Calculated properties

crystal; symmetry; case; theory; remark; result; experiment
Ag2ZnSnS4; Pmn2_1; -; SevenNet-0 (machine-learned potential); -; "shear modulus (VRH average) 13.60 GPa; Hill-averaged Young's modulus 37.41 GPa; polycrystalline Poisson's ratio ν (Hill average) 0.376; longitudinal wave velocity of the polycrystalline aggregate 3.846 km/s; transverse wave speed cT in a polycrystalline solid 1.717 km/s; Debye temperature ΘD from the average sound velocity 200.6 K"; -
MnFeCo3Ni3; P-4m2; +3.6% biaxial strain in the (001) plane; DFT (LDA); -; "density of states within about 0.2 eV of the Fermi energy 1.167 states/eV per atom; spin polarization near the Fermi level 2.80 %; maximum site-projected spin moment 2.613 μ_B"; -
FeCoPt2B4; Pm; +1.6% biaxial strain in the (100) plane, other dimensions held; DFT (LDA); doubtful: the average over energy may be far from the value at the Fermi level itself, and can even change the other way; density of states within about 0.2 eV of the Fermi energy 0.251 states/eV per atom; -
Ag2Sc2TeSe3; Fmm2; -; DFT-HSE06; -; calculated bandgap 2.1 eV; -
Cr2MoN3; P-62m; P-62m order with 42% unlike pairs; DFT-r2SCAN; doubtful; "density of states within about 0.4 eV of the Fermi energy 0.417 states/eV per atom; spin polarization near the Fermi level 26.70 %; maximum site-projected spin moment 2.655 μ_B"; -
zinc-blende SiC; -; -; DFT (LDA); -; formation energy from the elements -0.3 eV per atom; formation enthalpy -66.9 kJ/mol (cubic, 298 K)
CdAlTlTe4; I-4; on the lattice of CdAlInTe4; LAK; -; me* 0.36 m_e; -
In2Al3NP4; Cm; -; DFT-PBEsol; -; me* 0.16 m_e; -
brookite TiO2; Pbca; -; LAK; -; me* 1.60 m_e; TiO2 (anatase, I41/amd): electron mass 1 m_e (single crystal)
Re3B; Cmcm; -1.5% biaxial strain in the (001) plane; DFT (LDA); -; volume per atom 12 A^3/atom; unstrained Re3B (Cmcm): volume 12.21 Å³/atom (diffraction)
rh-In2O3; -; +3.6% biaxial strain in the (0001) plane; HSE06@PBE; -; calculated lowest direct band-gap energy E_dir 2.116 eV; In2O3 (Ia-3): optical gap 3.75 eV (undoped)
Pb2SnTiO6; R3m; +1.6% uniaxial strain along [0001], other dimensions held; DFT-PBE; doubtful; me* 1.08 m_e; -
IrO2; P42/mnm; +0.5% biaxial strain in the (110) plane; DFT-PBE; -; "density of states within about 0.2 eV of the Fermi energy 0.507 states/eV per atom; E_strained − E_unstrained 1.110 meV per atom; half-trace of the in-plane stress tensor (compression negative) 3.249 GPa"; -
CaZnO2; R3m; -; WC; -; volume per atom 14 A^3/atom; -
MgLa2TiO6; P2_1/c; at 12 GPa; DFT-PBEsol; -; harmonic mean of the directional hole effective masses 1.102 m_e; -
wurtzite BP; P63mc; -; PET-OMat-S (machine-learned potential); -; formation energy from the elements -0.4 eV per atom; BP (F-43m): formation enthalpy -115.5 kJ/mol (298 K, fluorine combustion calorimetry)
WMoS3Te; P3m1; -1.5% biaxial strain in the (0001) plane; PET-OMAD-S+D3(BJ) (machine-learned potential); -; "E_strained − E_unstrained 6.852 meV per atom; half-trace of the in-plane stress tensor (compression negative) -4.172 GPa"; -
HfSn3S8; P-4m2; at 4.5 GPa; PBE+D3(BJ); -; volume per atom 21 A^3/atom; -
palladinite (PdO); -; -; DFT-PBEsol; -; volume per atom 12 A^3/atom; volume 12.23 Å³/atom (diffraction)
KLaSn2O6; P4/mmm; -1% biaxial strain in the (110) plane; DFT-PBE; doubtful; calculated bandgap 1.4 eV; -
Li2NiAs2; Cmcm; -; DFT (LDA); -; density of states within about 0.2 eV of the Fermi energy 0.246 states/eV per atom; -
InGaSe3; C2/m; -; DFT-PBEsol; -; volume per atom 24 A^3/atom; -
Zn2PH; P-6m2; on the lattice of Zn2PF; DFT-PBEsol; -; density of states within about 0.2 eV of the Fermi energy 0.074 states/eV per atom; -
VNiAs; Pnma; -; DFT-PBE; -; "a-axis lattice constant 6.115 angstrom; b-axis lattice constant 3.600 angstrom; lattice constant c 7.131 angstrom"; -